Simulation summary

With GGA-PBE, we obtain for Bi<sub>4</sub>Y<sub>2</sub>Mg<sub>3</sub> (space group P-43m, #215) a formation energy from the elements of -0.35 eV atom⁻¹.
With PBE+D3(BJ), we obtain for 2H-WSe2 (space group P63/mmc) (+4.5% biaxial strain in the (0001) plane, other dimensions held) (remark: without LO-TO splitting) a highest phonon wavenumber at q = 0 (without LO–TO splitting) of 290 cm-1. In the lab, unstrained WSe2 (P63/mmc) shows a highest zone-centre phonon of 310 cm⁻¹ (resonant Raman scattering).